Formula & Space group & System & Theory & Result \\
\hline
AgScP$_2$S$_6$ & P$\bar{3}$1c, No. 163 & - & HSE & computed minimum direct band gap 2.98 eV \\
Y$_2$HgH$_2$ & I4/mmm, No. 139 & - & r²SCAN & electron-phonon resistivity at 300 K 30.3 μΩ-cm \\
Sr2ScHO3 & I4mm & - & r²SCAN & ΔH$_f$ -2.81 eV/atom \\
CaLaReH6 & F-43m & temperature: 300, bands: hse06, carriers: holes, doping: 19 & AMSET without the carriers' screening of phonons (r2SCAN's bands fitted to HSE06's, with spin-orbit coupling) & AMSET hole drift mobility at T = 300 K 3 cm2/V·s; μ$_h$ (AMSET, 300 K, second-best axis) 3 cm2/V·s; polar optical phonon (POP) fraction of intrinsic hole scattering at 300 K 99 %; polar optical phonon scattering rate of holes in the pure crystal at 300 K 201.0 per ps; AMSET carrier mobility at a p-type doping level of 10¹⁹ cm⁻³ and T = 300 K 2 cm2/V·s; p-type conductivity at p = 10¹⁹ cm⁻³ and 300 K (AMSET) 4 S/cm \\
Li$_2$CaCu$_2$P$_2$ & R$\bar{3}$m, No. 166 & - & HSE & volume per atom 15.6 Å^3/atom \\
MgIn2Te3I2 & P3m1 & - & r2SCAN+rVV10 & ρ 5.31 g/cm3; E$_{hull}$ (compound itself excluded from the hull) 26 meV/atom; atomization energy per atom 2.88 eV/atom \\
MoTeO$_5$ & C2, No. 5 & - & r2SCAN+rVV10 & ΔH$_f$ -1.66 eV/atom \\
Be₂PtRu & Fm3̄m & wavelength: 633, thickness: 10 & PBEsol, from the optical spectrum & free-carrier plasma frequency ω$_p$ 7.79 eV \\
BiHF$_6$ & P2$_1$, No. 4 & - & r2SCAN+rVV10 & volume per atom 12.9 Å^3/atom \\
LiGeBS$_4$ & I$\bar{4}$, No. 82 & - & r2SCAN+rVV10 & pressure coefficient of the mean refractive index 16.14 10⁻³ per GPa; highest photoelastic stress coefficient 39.4 per TPa; highest AO figure of merit for longitudinal acoustic waves 14.67 10⁻¹⁵ s³/kg; maximum n⁷p²/(ρv) for Brillouin scattering 793 10⁻⁹ m² s/kg \\
SrRhGeH & P4/nmm, No. 129 & - & r²SCAN & volume per atom 18.3 Å^3/atom \\
CsSnSb & Imm2, No. 44 & - & r2SCAN+rVV10 & ρ 5.11 g/cm3; E$_{hull}$ (compound itself excluded from the hull) 30 meV/atom; atomization energy per atom 2.77 eV/atom \\
NaInS$_2$ & R$\bar{3}$m, No. 166 & - & r2SCAN+rVV10 & ΔH$_f$ -1.12 eV/atom \\
MgZrF$_6$ & Fm$\bar{3}$m, No. 225 & - & r²SCAN & ε(0) 5.4 \\
Sr$_2$Ca$_2$InSb & P2$_1$/m, No. 11 & - & HSE & computed band gap 0.06 eV \\
TlCuThTe3 & Cmcm & - & r2SCAN+rVV10 & magnetization M 0.00 μB/atom \\
H3BO3 & P-1 & - & r2SCAN+D4 & magnetization M 0.00 μB/atom \\
PtGe$_2$ & Pnnm, No. 58 & pH: 7 & a Pourbaix diagram (r2SCAN, with tabulated energies of ions and oxides) & ΔG$_{pbx}$ (pH 7, 1.23 V) 3.63 eV/atom; dissolved plus gaseous atom fraction on an O- and H-free basis (pH = 7, E = 1.23 V) 67 %; volume of O-bearing solid corrosion products normalized to the volume of material consumed (pH 7, 1.23 V) 0.6 \\
Yb2SnGe2 & P4/mbm & - & r²SCAN & ρ 8.74 g/cm3; E$_{hull}$ (compound itself excluded from the hull) -32 meV/atom; atomization energy per atom 3.72 eV/atom; electronic DOS g(E$_F$) 0.74 per eV per atom \\
KLuZnS3 & Cmcm & - & HSE06+D3 & E$_{hull}$ (compound itself excluded from the hull) 41 meV/atom \\
La2MgTiO6 & P21/c & - & HSE & computed band gap 3.33 eV \\
ordered Mg$_{0.5}$Zn$_{0.5}$GeO$_3$ & R3, No. 146 & - & HSE & ΔH$_f$ -1.93 eV/atom \\
LaOsPO & P4/nmm & - & PBEsol, quasi-harmonic to first order & average linear thermal expansion coefficient at 300 K (PBEsol) 7.0 ×10⁻⁶ K⁻¹; average α$_L$ (PBEsol, 300–1000 K) 7.6 ×10⁻⁶ K⁻¹; GGA-PBEsol mean Grüneisen coefficient at 300 K 1.11 \\
Ba(IO3)(NO3) & Pmn21 & - & r2SCAN+rVV10 & ρ 4.00 g/cm3; E$_{hull}$ (compound itself excluded from the hull) 73 meV/atom; atomization energy per atom 3.98 eV/atom \\